DFT results

Task: estimate the DFT-HSE06 result for MgSe [R3m, rhombohedral].
Answer: theoretical band gap 3.65 eV
In the lab, MgSe (zinc blende, F-43m) shows a band gap of 4.05 eV (300 K).

Q: What does DFT-PBEsol give for VW2 [C2/m] (remark: without LO-TO splitting)?
A: The top zone-centre optical mode is 295 1/cm.

Q: What does DFT-PBEsol give for B2 CoGa (at 9 GPa)?
A: The bulk elastic modulus is 243 GPa.

Task: estimate the DFT (LDA) result for HfAu2 [I4/mmm].
Answer: atomic volume 17.4 Å3/atom

Task: estimate the DFT-r2SCAN result for InGa2AlN2Sb2 [Pm].
Answer: atomic volume 20.1 Å3/atom

Task: estimate the DFT-r2SCAN result for Ga<sub>4</sub>PAsSb<sub>2</sub> [R3m, rhombohedral] (at 3 GPa).
Answer: atomic volume 24.0 Å3/atom

Q: What does DFT-PBEsol give for InSb-I?
A: The atomic volume is 34.3 Å3/atom.
When InSb (F-43m) is measured, the volume is 34.12 Å³/atom (diffraction).

Q: What does HSE12s give for MoGeO<sub>2</sub> [R-3m, rhombohedral] (remark: without LO-TO splitting)?
A: The top zone-centre optical mode is 608 1/cm.

Q: What does DFT (LDA) give for Al<sub>3</sub>B<sub>2</sub>P<sub>4</sub>Sb [R3m, rhombohedral] (remark: doubtful: it includes the strain energy of another functional's geometry)?
A: The formation energy is -0.07 eV atom⁻¹.

Q: What does DFT-HSE06 give for Lu<sub>3</sub>TeS<sub>2</sub> [P-3m1, trigonal]?
A: The bulk elastic modulus is 90 GPa.

Task: estimate the DFT-PBEsol result for Ta<sub>2</sub>VPt [P4/mmm, tetragonal].
Answer: product of resistivity and electron mean free path in the ab plane 7.777 10⁻¹⁶ Ω m² and ρλ along the c-axis 9.352 10⁻¹⁶ Ω m²

Q: What does SevenNet-l3i5 (machine-learned potential) give for NaZnSO<sub>4</sub>F [C2/c, monoclinic]?
A: The wavenumber of the lowest-lying optical phonon at the Brillouin zone centre (negative if imaginary) is 23.53 1/cm.

Q: What does B1WC give for BaMg<sub>2</sub>P<sub>2</sub> [I4/mmm, tetragonal]?
A: The theoretical smallest direct gap is 2.091 eV.

Q: What does DFT-r2SCAN give for Zn<sub>2</sub>Hg<sub>4</sub>TeSe<sub>5</sub> [Cm, monoclinic]?
A: The maximum zone-centre phonon frequency ω<sub>max</sub> of the modelled cell is 210.3 1/cm.

Q: What does DFT-PBEsol give for CoPS [Pmn2<sub>1</sub>, orthorhombic] (+2% uniaxial strain along [100]) (remark: without LO-TO splitting)?
A: The top zone-centre optical mode is 461 1/cm.

Task: estimate the DFT-r2SCAN result for ordered Ge<sub>0.5</sub>Si<sub>0.5</sub>O<sub>2</sub> [Cmmm, orthorhombic] (+1.6% biaxial strain in the (010) plane).
Answer: atomic volume 8.8 Å3/atom

Q: What does DFT-PBEsol give for PtRh [Pmmn, orthorhombic]?
A: The atomic volume is 14.3 Å3/atom.

Q: What does PBEsol on HSE06 bands with spin–orbit coupling give for ordered Cd<sub>0.5</sub>Zn<sub>0.5</sub>S [P-4m2, tetragonal]?
A: The μ<sub>n</sub> (directional avg., T = 300 K) is 409.4 cm²/Vs, the electron mobility (⊥ c, 300 K) is 409.4 cm²/Vs, the c-axis electron mobility μ<sub>n</sub> (300 K) is 409.2 cm²/Vs, the hole mobility at 300 K averaged over x, y and z is 42.68 cm²/Vs, the hole mobility perpendicular to the c axis at 300 K is 44.00 cm²/Vs and the μ<sub>h</sub> (∥ c, 300 K) is 40.02 cm²/Vs.

Task: estimate the DFT-PBEsol result for ordered Ga<sub>0.75</sub>Al<sub>0.25</sub>P [Amm2, orthorhombic].
Answer: theoretical band gap 1.44 eV

Task: estimate the DFT-PBEsol result for LuZnPO [R-3m, rhombohedral] (-1.6% uniaxial strain along [1-100]) (remark: without LO-TO splitting).
Answer: top zone-centre optical mode 478 1/cm

Q: What does DFT-PBEsol give for Hf<sub>4</sub>PtPd [P4/mmm, tetragonal] (-1.2% uniaxial strain along [001])?
A: The DOS within ~0.2 eV of E<sub>F</sub> is 0.515 states/eV per atom, the energy relative to the unstrained structure is 0.744 meV atom⁻¹ and the σ<sub>uniaxial</sub> (tensile > 0) is -1.213 GPa.

Q: What does SOGGA give for CsRb<sub>2</sub>YI<sub>6</sub> [R3, rhombohedral] (remark: without LO-TO splitting)?
A: The top zone-centre optical mode is 159 1/cm.

Task: estimate the DFT-PBEsol result for KCdAs [P4/nmm].
Answer: atomic volume 26.8 Å3/atom

Task: estimate the PET-OMat-S (machine-learned potential) result for Ta<sub>4</sub>ZnAlN<sub>2</sub> [P-6m2, hexagonal].
Answer: Hill shear modulus 69.83 GPa, VRH Young's modulus 185.3 GPa, second-order elastic constant C<sub>11</sub> 224.2 GPa, second-order elastic constant C<sub>12</sub> 131.7 GPa, second-order elastic constant C<sub>13</sub> 154.9 GPa and second-order elastic constant C<sub>33</sub> 309.6 GPa

Q: What does DFT-r2SCAN give for Al<sub>4</sub>SiGe<sub>3</sub>P<sub>4</sub> [Cm, monoclinic]?
A: The shortest center-to-vertex distance in the Al coordination polyhedron is 2.365 Å and the longest Al–neighbour distance in the first coordination sphere is 2.498 Å.

Task: estimate the DFT-HSE06 result for wolframite InNbO<sub>4</sub> (+4.5% shear strain between [100] and [010]).
Answer: avg. NN distance r<sub>NN</sub> 1.939 Å, shortest center-to-vertex distance in the O coordination polyhedron 1.858 Å and longest O–neighbour distance in the first coordination sphere 2.210 Å

Task: estimate the PET-OMAD-S (machine-learned potential) result for Ti<sub>2</sub>NbMoN<sub>2</sub> [Imm2, orthorhombic].
Answer: atomic volume 12.4 Å3/atom

Task: estimate the DFT-PBEsol result for Pd<sub>2</sub>AuAl<sub>3</sub> [P4/mmm, tetragonal] (on the lattice of Pd2NiAl3).
Answer: basal-plane ρ<sub>e</sub>-ph at 300 K 6.105 μΩ cm, c-axis resistivity due to electron-phonon scattering at 300 K 7.194 μΩ cm, electron-phonon mass enhancement parameter λ 0.342 and electron MFP at 300 K 18.34 nm

Q: What does DFT (LDA) give for CdGaAsS [R3m, rhombohedral] (+1% biaxial strain in the (0001) plane)?
A: The energy relative to the unstrained structure is 1.903 meV atom⁻¹ and the mean in-plane stress σ<sub>∥</sub> (positive = tensile) is 1.351 GPa.

Task: estimate the GFN1-xTB (tight binding) result for InGa<sub>5</sub>P<sub>5</sub>Sb [P3m1, trigonal] (+2.4% biaxial strain in the (0001) plane) (remark: without LO-TO splitting).
Answer: top zone-centre optical mode 354 1/cm

Q: What does DSH give for Sc2O2S [P-3m1] (-4.5% uniaxial strain along [0001])?
A: The theoretical band gap is 4.23 eV.

Task: estimate the DFT-HSE06 result for LaSc<sub>3</sub>S<sub>4</sub> [Pm-3m, cubic].
Answer: wavenumber of the lowest-lying optical phonon at the Brillouin zone centre (negative if imaginary) 94.59 1/cm